Crystal	Space group	experiment	Functional	Mean atomic volume [Å³/atom]
triiron phosphide	I-4	-	optB88-vdW	11
Na3WO4Cl	P4/nmm	volume = 16.83 Å³/atom (293 K, diffraction)	DFT (PBE)	17